DFT results

Crystal & Symmetry & Case & Functional & Remark & Result & measured \\
\hline
VCu3 & Pm-3m, No. 221 & - & r2SCAN+rVV10 & - & D(E) averaged from about 0.2 eV below to about 0.2 eV above EF 0.531 states/eV per atom; average Fermi velocity 4.003 10⁵ m/s; spin polarization P close to the Fermi level -8.25 %; highest spin moment of any atom 2.346 Bohr magnetons & - \\
Mn2As & P4/nmm & - & HSE06 & - & D(E) averaged from about 0.2 eV below to about 0.2 eV above EF 0.200 states/eV per atom; spin polarization P close to the Fermi level -18.20 %; highest spin moment of any atom 4.446 Bohr magnetons & ordered moment 3.5 μB (for Mn, neutron powder diffraction) \\
Rh2CuSn & Fm-3m, No. 225 & on the lattice of Rh2CuGe & SCAN & - & D(E) averaged from about 0.2 eV below to about 0.2 eV above EF 0.323 states/eV per atom; average Fermi velocity 6.081 10⁵ m/s & - \\
CdNbIr2 & P4/mmm, No. 123 & - & WC & - & D(E) averaged from about 0.2 eV below to about 0.2 eV above EF 0.667 states/eV per atom; average Fermi velocity 5.528 10⁵ m/s & - \\
PtLiZn & I4mm & - & r2SCAN & - & D(E) averaged from about 0.2 eV below to about 0.2 eV above EF 0.306 states/eV per atom; average Fermi velocity 6.599 10⁵ m/s; Drude plasma energy ħω_p averaged over directions 5.917 eV; ħω_p,ab 4.941 eV; Drude plasma energy ħω_p along the c axis 7.498 eV; orientationally averaged ρλ figure of merit 11.42 10⁻¹⁶ Ω m² & - \\
VMnIrNi & Pmmm, No. 47 & -2% uniaxial strain along [100] & r2SCAN+rVV10 & doubtful & D(E) averaged from about 0.2 eV below to about 0.2 eV above EF 0.793 states/eV per atom; average Fermi velocity 3.258 10⁵ m/s; spin polarization P close to the Fermi level -32.49 %; highest spin moment of any atom 3.335 Bohr magnetons; E(ε) − E(0) 2.485 meV/atom; axial stress under uniaxial loading (tensile positive) -3.102 GPa & - \\
CoCuAl4 & R-3m, No. 166 & on the lattice of PtCuAl4 & optB86b-vdW & - & D(E) averaged from about 0.2 eV below to about 0.2 eV above EF 0.510 states/eV per atom & - \\
Pt2IrZn & Cmmm, No. 65 & - & r2SCAN & - & D(E) averaged from about 0.2 eV below to about 0.2 eV above EF 0.659 states/eV per atom; average Fermi velocity 5.782 10⁵ m/s; Drude plasma energy ħω_p averaged over directions 7.367 eV; orientationally averaged ρλ figure of merit 6.516 10⁻¹⁶ Ω m² & - \\
Ga3In2N4Sb & Cm, No. 8 & - & HSE03 & - & D(E) averaged from about 0.2 eV below to about 0.2 eV above EF 0.083 states/eV per atom & - \\
MgScIrPt & P4mm & - & TM & - & D(E) averaged from about 0.2 eV below to about 0.2 eV above EF 0.281 states/eV per atom; Drude plasma energy ħω_p averaged over directions 3.355 eV; ħω_p,ab 3.073 eV; Drude plasma energy ħω_p along the c axis 3.856 eV; orientationally averaged ρλ figure of merit 26.88 10⁻¹⁶ Ω m²; ab-plane ρ × λ 33.32 10⁻¹⁶ Ω m² & - \\
Zr3W3Ge2Si & P-62m, No. 189 & - & PBEsol & - & D(E) averaged from about 0.2 eV below to about 0.2 eV above EF 0.980 states/eV per atom; Voigt–Reuss–Hill shear modulus 90.95 GPa; VRH-averaged elastic modulus E 235.9 GPa; elastic constant C11 310.0 GPa; elastic constant C12 139.5 GPa; elastic constant C13 149.3 GPa & - \\
RuRhGa2 & Fm-3m, No. 225 & - & LAK & - & D(E) averaged from about 0.2 eV below to about 0.2 eV above EF 0.258 states/eV per atom & - \\